Computed values

With r2SCAN, we obtain for orthorhombic ordered Na<sub>0.5</sub>Li<sub>0.5</sub>BeF<sub>3</sub> (Pbca, no. 61) a formation energy of -3.37 eV per atom.

Calculations on 2H-molybdenum(IV) sulfide (P6<sub>3</sub>/mmc, no. 194) with r2SCAN+D4 yield a magnetic moment of 0.00 μB per atom.

Calculations on hexagonal CsMgF<sub>3</sub> (caesium magnesium fluoride) (P6<sub>3</sub>/mmc, no. 194) with r2SCAN yield a volume of 17.8 Å³ per atom.

Calculations on rhombohedral CsICl<sub>2</sub> (cesium dichloroiodate) (R-3m, no. 166) with r2SCAN yield an electronic permittivity by r2SCAN of 3.36.

Calculations on Ca2YH2F5 (Imm2) with r2SCAN yield a magnetic moment of 0.00 μB per atom.

Calculations on cubic LiPt<sub>6</sub>Sb (Fm-3m, no. 225) with r2SCAN yield a share of sunlight that a flat surface absorbs of 39 %, a plasmonic quality −ε1/ε2 at 633 nm of 0.00, a reflectance at 633 nm of 59 %, a transmittance of daylight through a film 10 nm thick of 15 %, a contrast of the reflectance between polarisations at 633 nm of 0 points and a mean ε2 of the transitions between bands from 800 to 2500 nm of 34.0.

With HSE06, we obtain for Hg2Si2O5 (C2) a theoretical least direct gap of 4.67 eV, a density of 5.20 g/cm³ and an energy above competing phases of 23 meV/atom.

With r2SCAN, we obtain for β-Si3N4 (P63/m) an electron effective mass of 0.51 electron masses. As measured, Si3N4 (amorphous) has an electron mass of 0.5 m_e (film, approximate value).

Calculations on hexagonal Y<sub>7</sub>Sc<sub>3</sub>Ge<sub>6</sub> (P-62m, no. 189) with PBE yield a lowest plasma frequency of any direction of 1.50 eV, a highest plasma frequency of any direction of 1.66 eV, a root-mean-square Fermi velocity of 1.99 10⁵ m/s, a resistivity times mean free path of 43.6 10⁻¹⁶ Ω m², a resistivity times mean free path, along the best axis of 34.0 10⁻¹⁶ Ω m² and a resistivity times mean free path, along the worst axis of 50.8 10⁻¹⁶ Ω m².

Calculations on orthorhombic indium(II) sulfide with r2SCAN+rVV10 yield a change of the mean refractive index with pressure of 88.97 10⁻³ per GPa, a largest stress-optic coefficient of 41.1 per TPa, a largest acousto-optic figure of merit for longitudinal sound of 399.77 10⁻¹⁵ s³/kg and a largest Brillouin figure n⁷p²/ρv of 5102.2 10⁻⁹ m² s/kg.

With the Bethe-Salpeter equation (on r2SCAN's bands, from G0W0's gap), we obtain for orthorhombic ordered Ga<sub>0.5</sub>Al<sub>0.5</sub>Cl<sub>2</sub> (Pnna, no. 52) a theoretical photon energy of the first bright exciton (counted from G0W0's gap) of 5.95 eV.

With r2SCAN, we obtain for orthorhombic Nb<sub>9</sub>S (Amm2, no. 38) a volume of 17.6 Å³ per atom.

With r2SCAN, we obtain for Ag3AsS3 (R3c) a density of 5.41 g/cm³, an energy above competing phases of -6 meV/atom and a cohesive energy of 3.07 eV/atom. Measurements on it find a density of 5.55 g/cm³ (proustite, given as specific gravity).

Calculations on tetragonal BaAl<sub>2</sub>Si<sub>2</sub> (I4/mmm, no. 139) with PBEsol yield a volume of 21.3 Å³ per atom. In the lab, BaAl2Si2 (Pnma) shows a volume of 23.17 Å³/atom (90 K, diffraction).

With r2SCAN+rVV10, we obtain for tetragonal ZnZrTe (P4/nmm, no. 129) a width of the hyperbolic range of photon energy of 0.00 eV, a chroma C* of 6, a lightness L* of 69, a redness a* of 5, a yellowness b* of -2 and a least plasma energy over polarisations of 3.03 eV.

Calculations on CsAgBr2 (Cmcm) with r2SCAN+rVV10 yield a static dielectric constant of 7.7.

With r2SCAN, from the optical spectrum, we obtain for tetragonal CaYPd<sub>4</sub>Au<sub>2</sub> (P4/mmm, no. 123) (wavelength: 633, thickness: 10) a plasma energy of the free electrons of 4.36 eV.

With HSE06, we obtain for hexagonal KB<sub>3</sub>N<sub>3</sub>F (P-6, no. 174) a theoretical least direct gap of 6.04 eV.

With r2SCAN, we obtain for delafossite silver aluminium oxide (R-3m, no. 166) a shear modulus of 63 GPa and a Young's modulus of 169 GPa.

Calculations on orthorhombic CsZnPS<sub>4</sub> (I222, no. 23) with r2SCAN+rVV10 yield a magnetic moment of 0.00 μB per atom.

With r2SCAN+rVV10, averaged at 300 K, we obtain for orthorhombic InI (indium monoiodide) (Cmcm, no. 63) a mean hole mass of 0.25 mₑ.

Calculations on Cs2CdP2O7 (C2/c) with HSE06 yield a theoretical least direct gap of 5.74 eV.

With PBEsol, we obtain for hexagonal YTh<sub>3</sub> (P-6m2, no. 187) a density of 10.68 g/cm³ and a states at Fermi level of 1.28 per eV per atom.

With r2SCAN, we obtain for orthorhombic Sr<sub>2</sub>ScO<sub>2</sub>(AsO<sub>4</sub>) (Cmc2<sub>1</sub>, no. 36) an electronic permittivity of 3.19, a lowest optical vibration at Γ of 64 cm⁻¹, a highest vibration at Γ, with the longitudinal shift of 888 cm⁻¹ and a mean frequency of the polar vibrations of 183 cm⁻¹.

With r2SCAN, we obtain for monoclinic Li<sub>3</sub>AlF<sub>6</sub> (lithium aluminum hexafluoride) (C2, no. 5) an electronic permittivity of 1.88, a lowest optical vibration of 71 cm⁻¹, a highest vibration at Γ, with the longitudinal shift of 730 cm⁻¹ and a polar coupling factor 1/ε∞ − 1/ε0 of 0.417.

Calculations on triclinic NbSe<sub>2</sub>Br<sub>2</sub> (P-1, no. 2) with HSE06 yield a theoretical band gap of 1.85 eV.

Calculations on AlPS4 (P-42c) with r2SCAN+rVV10 yield a formation energy of -0.69 eV per atom.

With r2SCAN+rVV10, we obtain for monoclinic Sr<sub>4</sub>GeS<sub>5</sub> (P2<sub>1</sub>/m, no. 11) an electrons' least distance to the next band, among the states near their edge of 0.98 eV, a holes' least distance to the next band, among the states near their edge of 0.97 eV, a distance from the electrons' edge to the other spin's of 0.00 eV, a distance from the holes' edge to the other spin's of 0.00 eV and a mean mass of the heavier carrier of 0.56 mₑ.

Calculations on B33 ZrAl with r2SCAN yield a density of 5.00 g/cm³, an energy above competing phases of 21 meV/atom, a cohesive energy of 5.16 eV/atom and a states at Fermi level of 0.58 per eV per atom. When ZrAl (Cmcm) is measured, the density is 5.02 g/cm³ (X-ray density, Guinier X-ray diffraction).

Calculations on triclinic LiMoS<sub>2</sub> (P-1, no. 2) with r2SCAN+rVV10 yield a theoretical least direct gap of 1.20 eV.

Calculations on orthorhombic LiI·H<sub>2</sub>O (Pmma, no. 51) with r2SCAN+rVV10 yield a magnetic moment of 0.00 μB per atom.

With r2SCAN+rVV10, we obtain for rhombohedral CsRhSe<sub>2</sub> (R-3m, no. 166) a volume of 25.0 Å³ per atom.